Calculated properties

With Boltzmann equation in r2SCAN+rVV10, we obtain for triclinic SnAsS (No. 2) a share of the lattice thermal conductivity that is tunnelling between modes at 300 K by the Boltzmann equation in r2SCAN of 1.95 %, a ratio of the best direction's lattice thermal conductivity to the worst's at 300 K by the Boltzmann equation in r2SCAN of 5.52, a lattice thermal conductivity in its worst direction at 300 K by the Boltzmann equation in r2SCAN of 1.14 W/(m K), a mean width of the phonons, as a share of their frequency, at 300 K by the Boltzmann equation in r2SCAN of 1.78 % and a mean lattice thermal conductivity in r2SCAN with dispersion forces at 300 K of 3.34 W/(m K). With DD-r2SCANH with spin-orbit coupling, we obtain for tetragonal CuAlTe$_2$ (No. 122) an excess of the least direct gap over the band gap by DD-r2SCANH of 0.03 eV. With MPB, on r2SCAN with the gap of HSE06, we obtain for cubic Sr$_3$CaTi$_4$O$_{12}$ (No. 229) a shortest wavelength at which a waveguide's dispersion is anomalous of 691 nm. With DFT (r2SCAN), we obtain for tetragonal Lu$_3$S$_4$ (No. 139) a density of 7.10 g/cm³, an energy above competing phases of 40 meV/atom, a cohesive energy of 5.79 eV/atom and a states at Fermi level of 0.21 per eV per atom. Calculations on Ta5N6 (P63/mcm) with the Boltzmann equation for a metal (on r2SCAN's electron-phonon coupling, with PBEsol's spin-orbit correction) yield a mean free path of electrons at 300 K in r2SCAN, with any correction for spin-orbit coupling of 1.3 nm, a phonon-limited resistivity at 300 K of 156.53 μΩ cm, a resistivity at 300 K of a square wire 8 nm wide in r2SCAN, with any correction for spin-orbit coupling of 132.0 μΩ cm, a Drude lifetime of the electrons at 300 K in r2SCAN, with any correction for spin-orbit coupling of 3.7 fs, a ratio of the highest to the lowest resistivity by direction in r2SCAN, with any correction for spin-orbit coupling of 1.50 and a phonon-limited resistivity at 300 K along the best direction in r2SCAN, with any correction for spin-orbit coupling of 121.73 μΩ cm. With DFT (r2SCAN), we obtain for the (01$\bar{1}$5) face of rhombohedral InSnO$_2$ (No. 166) a work function of 4.24 eV. Calculations on O3-NaScO$_2$ (No. 166) with DFT (r2SCAN) yield a formation energy of -3.11 eV/atom. Calculations on orthorhombic Th$_5$Ge$_4$Te (No. 71) with G0W0 from r2SCAN yield a lifetime of electrons at 2 eV by G0W0 of 9.5 fs, an inelastic mean free path of electrons at 2 eV by G0W0 of 0.9 nm, an inelastic mean free path of electrons at 5 eV by G0W0 of 0.3 nm, a lifetime of holes at 2 eV by G0W0 of 5.8 fs and an inelastic mean free path of holes at 2 eV by G0W0 of 1.51 nm. With DFT (r2SCAN), we obtain for rhombohedral Pt$_3$Au$_2$ (No. 166) a formation energy of 0.04 eV/atom. Calculations on rhombohedral Mn$_2$InCr$_3$Se$_8$ (No. 166) with Boltzmann equation in r2SCAN yield a share of the lattice thermal conductivity that is tunnelling between modes at 300 K by the Boltzmann equation in r2SCAN of 2.45 % and a mean width of the phonons, as a share of their frequency, in r2SCAN at 300 K of 0.9 %. Calculations on orthorhombic Sr$_3$Al$_2$Ge$_2$ (No. 71) with r2SCAN, from the optical spectrum yield a plasma energy of the free electrons of 2.32 eV. Calculations on monoclinic InGa$_2$AlO$_6$ (No. 15) with DFT (r2SCAN) yield a lattice thermal conductivity in r2SCAN at 300 K in the best direction of 16.79 W/(m K). With r2SCAN with independent particles and HSE06's gap, at 589 nm, we obtain for trigonal InS (No. 156) a birefringence at 589 nm, if that lies below the direct gap of 0.079 and a refractive index at 589 nm, if that lies below the direct gap of 3.37. Calculations on tetragonal LiBeAs (No. 129) with rev-vdW-DF2 yield a theoretical least direct gap of 1.40 eV. With DFT (r2SCAN), we obtain for monoclinic Sr$_2$CaWO$_6$ a bulk modulus of 127 GPa. With HSE06 with spin-orbit coupling where it matters, averaged at 300 K, over all directions, we obtain for tetragonal Ga$_4$GeSb$_2$Te (No. 121) (carriers: holes) a mean hole mass in HSE06 of 0.28 mₑ. Calculations on orthorhombic MgSnAsP (No. 24) with DFT (r2SCAN) yield a theoretical band gap of 1.36 eV. With DFT (PBEsol), we obtain for HfCrB4 (Cmmm) a density of 8.70 g/cm³, an energy above competing phases of 42 meV/atom and a states at Fermi level of 0.30 per eV per atom. With r2SCAN+rVV10, we obtain for tetragonal CdP$_2$ (No. 98) a volume of 22.1 Å³/atom. When CdP2 (Pna21) is measured, the volume is 23.07 Å³/atom (diffraction). With Meep, on r2SCAN with the gap of HSE06, we obtain for Sr2MnO4 (I4/mmm) a wire-grid extinction ratio at 248 nm of 22.5 dB and a wire-grid transmittance at 248 nm of 49 %. Calculations on monoclinic Y$_4$MnTe$_7$ (No. 8) with time-dependent r2SCAN yield a main peak of electron energy loss by TDDFT of 15.9 eV. With r2SCAN+rVV10, we obtain for zinc-blende CdS (No. 216) a theoretical least direct gap of 1.51 eV. In the lab, it shows a band gap of 2.42 eV (sphalerite, 298 K). Calculations on chalcopyrite AgAlTe$_2$ with Boltzmann equation in r2SCAN+rVV10 yield a share of the lattice thermal conductivity that is tunnelling between modes at 300 K by the Boltzmann equation in r2SCAN of 5.56 %, a ratio of the best direction's lattice thermal conductivity to the worst's at 300 K by the Boltzmann equation in r2SCAN of 1.10, a lattice thermal conductivity in its worst direction at 300 K by the Boltzmann equation in r2SCAN of 1.44 W/(m K), a mean width of the phonons, as a share of their frequency, at 300 K by the Boltzmann equation in r2SCAN of 2.72 % and a mean lattice thermal conductivity at 300 K by the Boltzmann equation in r2SCAN of 1.53 W/(m K). With DFT (r2SCAN), we obtain for CrB-type SrGe (No. 63) a magnetic moment of 0.00 μB/atom. With Meep, on r2SCAN with the gap of HSE06, we obtain for ilmenite-type MnGeO3 (R-3) a wire-grid extinction ratio at 248 nm of 3.8 dB and a wire-grid transmittance at 248 nm of 86 %. With DFT (r2SCAN), we obtain for the (001) face of monoclinic Ta$_2$Ni$_9$Cu (No. 12) (non-spin-polarized) a surface energy of 2.15 J/m2. With DFT (r2SCAN), we obtain for Ba3TiTa4O15 (Pc) a magnetic moment of 0.00 μB/atom. Calculations on tetragonal CaMnFeSi$_2$ (No. 119) with DFT (r2SCAN) yield a largest atomic moment of 3.03 μB, a magnetisation of 0.00 T, a size of the spin polarisation at Fermi level of 0.00 % and a lead of parallel spins over the best other order of -6 meV per magnetic atom. Calculations on cubic MgZn$_3$O$_4$ (No. 215) (temperature: 300, mass of: Mg, mass: 112.4) with Boltzmann equation in the hybrid HSE06, with Mg's mass set to 112.4 yield a mean lattice thermal conductivity at 300 K by the Boltzmann equation in HSE06, with one element's mass changed of 43.88 W/(m K), a lattice thermal conductivity in its best direction at 300 K by the Boltzmann equation in HSE06, with one element's mass changed of 43.88 W/(m K), a lattice thermal conductivity in its worst direction at 300 K by the Boltzmann equation in HSE06, with one element's mass changed of 43.88 W/(m K), a ratio of the best direction's lattice thermal conductivity to the worst's at 300 K by the Boltzmann equation in HSE06, with one element's mass changed of 1.00, a mean lattice thermal conductivity with one isotope of each element at 300 K by the Boltzmann equation in HSE06, with one element's mass changed of 49.66 W/(m K) and a mean width of the phonons, as a share of their frequency, at 300 K by the Boltzmann equation in HSE06, with one element's mass changed of 0.69 %. Calculations on rhombohedral CaBi$_3$O$_6$ (No. 148) with DFT (r2SCAN) yield a formation energy of -1.56 eV/atom. With hybrid DFT (HSE06), we obtain for orthorhombic Cu$_2$GeTeS$_2$ (No. 44) (temperature: 300) a lattice thermal conductivity in its best direction at 300 K by the Boltzmann equation in HSE06 of 5.58 W/(m K), a mean lattice thermal conductivity with one isotope of each element at 300 K by the Boltzmann equation in HSE06 of 4.33 W/(m K), a share of the heat-carrying phonons' scattering that is by four-phonon collisions at 300 K by the Boltzmann equation in HSE06 of 15.4 %, a free path beyond which half of the heat is carried at 300 K by the Boltzmann equation in HSE06 of 95.4 nm, a lattice thermal conductivity along a at 300 K by the Boltzmann equation in HSE06 of 5.58 W/(m K) and a lattice thermal conductivity along b at 300 K by the Boltzmann equation in HSE06 of 3.83 W/(m K). With DFT (r2SCAN), we obtain for tetragonal Ti$_2$Ge (No. 140) a density of 5.77 g/cm³, an energy above competing phases of 60 meV/atom, a cohesive energy of 5.03 eV/atom and a states at Fermi level of 0.43 per eV per atom.